Computed values

| Compound | Space group | System | Method | Volume per atom [Å³/atom] | experiment |
|---|---|---|---|---|---|
| dolomite CaMgC2O6 | R-3 | at 6 GPa | DFT-PBEsol | 10.0 | CaMgC2O6 (R-3) at ambient pressure: volume = 10.72 Å³/atom (diffraction) |